SrAlGaGe₂ (space group I-4m2) / optB86b-vdW / volume 22.3 Å³ per atom
Rb₂Li₂ThO₄ (space group C2/m), under biaxial strain of +0.75% in the (010) plane / r²SCAN+D3(BJ)-ATM / volume 16.1 Å³ per atom
BaMgO₂ (space group P4/nmm) / AM05 / volume 15.0 Å³ per atom
ZrV₅N₆ (space group P-3m1) / r²SCAN / volume 9.2 Å³ per atom
CuAl2AsSe2 (space group I-4m2) / LDA+U / volume 21.4 Å³ per atom
RbNaMg₂P₂ (space group P4mm) / optB88-vdW / volume 24.7 Å³ per atom
Y₃ScC₂S₂ (space group P3m1) / r²SCAN / volume 18.2 Å³ per atom
CoPt (space group R-3m) / PET-OMat-S (machine-learned potential) / volume 13.6 Å³ per atom [experimental value: CoPt (P4/mmm): volume 13.34 Å³/atom (diffraction)]
AuCu2Zn (space group I-4m2) / optB86b-vdW / volume 13.7 Å³ per atom
SrAuCuGe₂ (space group I-4m2) / HSE / volume 20.1 Å³ per atom
CaBr₂Cl₂ (space group P-1) / PET-MAD-S 1.6 (machine-learned potential) / volume 29.5 Å³ per atom
Ba₂Ag₂S₂Se (space group C2/m) / GGA-PBEsol / volume 27.2 Å³ per atom
Ca2Sn3PbTe6 (space group C2) / GGA-PBEsol (remark: doubtful: it relaxed to a cell whose proportions differ from the given one's by over 8%) / volume 31.8 Å³ per atom
chalcopyrite AgAlS₂ (space group I-42d), under biaxial strain of +2.4% in the (110) plane / PET-OMat-S (machine-learned potential) / volume 22.2 Å³ per atom [experimental value: unstrained AgAlS2 (I-42d): volume 20.80 Å³/atom (diffraction)]
In₄BiSb₃S₁₂ (space group Pm) / r²SCAN / volume 24.5 Å³ per atom
chalcopyrite-type ZnSnP₂ / GGA-PBEsol / volume 22.3 Å³ per atom